{"formula": "Al2Ga4NP3As2", "sg": "Pm", "xc": "DFT (PBEsol)", "atomic volume [Å³ per atom]": 19.3}
{"formula": "pyrite PdSe2", "xc": "rMS-RPBEl", "atomic volume [Å³ per atom]": 20.0, "experiment": "PdSe2 (Pbca): volume 21.20 Å³/atom (diffraction)"}
{"formula": "Rb2LiDyBr6", "sg": "P4/mmm", "xc": "DFT (PBEsol)", "atomic volume [Å³ per atom]": 32.3, "experiment": "Rb2LiDyBr6 (I4/mmm): volume 32.70 Å³/atom (diffraction)"}
{"formula": "NiAs-type NiPo", "xc": "DFT (PBEsol)", "atomic volume [Å³ per atom]": 19.6}
{"formula": "Ga2In2Se5Te", "sg": "No. 8", "xc": "r2SCAN+D4", "atomic volume [Å³ per atom]": 27.0}
{"formula": "lanthanum lutetium oxide LaLuO3", "sg": "No. 12", "xc": "DFT (r2SCAN)", "atomic volume [Å³ per atom]": 14.7}
{"formula": "Ni5Hg", "sg": "Cmmm", "xc": "DFT (r2SCAN)", "remark": "doubtful", "atomic volume [Å³ per atom]": 12.0}
{"formula": "In3S", "sg": "R-3m", "xc": "hybrid DFT (HSE06)", "atomic volume [Å³ per atom]": 25.5}
{"formula": "Nb2VMoCr8 intermetallic", "sg": "No. 115", "xc": "PET-OMat-S (machine-learned potential)", "atomic volume [Å³ per atom]": 13.4}
{"formula": "rubidium thallium terbium sulfide RbTl2Tb3S6", "sg": "No. 12", "xc": "DFT (PBEsol)", "atomic volume [Å³ per atom]": 25.6}
{"formula": "MgPtPdAl intermetallic", "sg": "No. 216", "xc": "EAM (force field)", "atomic volume [Å³ per atom]": 17.0}
{"formula": "Zr2CrTiMn2 intermetallic", "sg": "No. 63", "xc": "hybrid DFT (HSE06)", "atomic volume [Å³ per atom]": 15.2}
{"formula": "ilmenite-type ZnTiO3", "sg": "R-3", "xc": "hybrid DFT (HSE06)", "atomic volume [Å³ per atom]": 10.4}
{"formula": "weberite CrNiNa2F7", "xc": "PET-OMat-S (machine-learned potential)", "atomic volume [Å³ per atom]": 13.0, "experiment": "volume 12.37 Å³/atom (diffraction)"}
{"formula": "Ag8Ga intermetallic", "sg": "No. 139", "xc": "DFT (r2SCAN)", "atomic volume [Å³ per atom]": 17.1}
{"formula": "BiIn6Sb2Se3", "sg": "No. 12", "xc": "BEEF-vdW", "atomic volume [Å³ per atom]": 28.9}
{"formula": "Sc3Se2S", "sg": "No. 71", "xc": "DFT (PBEsol)", "atomic volume [Å³ per atom]": 18.8}
{"formula": "copper gallium telluride CuGaTe2", "sg": "No. 156", "xc": "DFT (PBEsol)", "atomic volume [Å³ per atom]": 26.9}
{"formula": "HgZn3Se2Te2", "sg": "No. 8", "xc": "DFT (r2SCAN)", "atomic volume [Å³ per atom]": 27.1}
{"formula": "In2GaTeSe2", "sg": "Cm", "xc": "rVV10", "atomic volume [Å³ per atom]": 31.0}
{"formula": "Pd3Ni intermetallic", "sg": "No. 194", "xc": "EAM (force field)", "atomic volume [Å³ per atom]": 14.1}
{"formula": "MgNi2Al intermetallic", "sg": "No. 123", "xc": "MACE-MPA-0 (machine-learned potential)", "atomic volume [Å³ per atom]": 13.0}
{"formula": "Ni2In5Au3Ag2 intermetallic", "sg": "No. 44", "xc": "DFT (PBEsol)", "atomic volume [Å³ per atom]": 17.8}
{"formula": "Nb3VCr2Co2", "sg": "I4mm", "xc": "PET-OMat-S (machine-learned potential)", "atomic volume [Å³ per atom]": 14.1}
{"formula": "Sc4P2SbAsO16", "sg": "Immm", "xc": "SevenNet-0 (machine-learned potential)", "atomic volume [Å³ per atom]": 10.6}
{"formula": "As9Se4S2", "sg": "No. 2", "xc": "rev-vdW-DF2", "remark": "doubtful: the cells may differ in a second way, such as a distortion that only some of them made, so their differences needn't come from the stated change", "atomic volume [Å³ per atom]": 21.7}
{"formula": "LaMnIn5 intermetallic", "sg": "No. 123", "xc": "SevenNet-0 (machine-learned potential)", "atomic volume [Å³ per atom]": 25.0}
{"formula": "SiSTe", "sg": "No. 14", "xc": "DFT (LDA)", "atomic volume [Å³ per atom]": 26.8}
{"formula": "RuIr intermetallic", "sg": "No. 141", "xc": "DFT (PBEsol)", "atomic volume [Å³ per atom]": 13.7}
{"formula": "La6AuIn2 intermetallic", "sg": "No. 189", "xc": "DFT (r2SCAN)", "atomic volume [Å³ per atom]": 32.4}
{"formula": "AuClF", "sg": "No. 15", "xc": "r2SCAN+D3(BJ)", "atomic volume [Å³ per atom]": 19.6}
{"formula": "orthorhombic perovskite ScYO3", "xc": "SevenNet-l3i5 (machine-learned potential)", "atomic volume [Å³ per atom]": 12.6}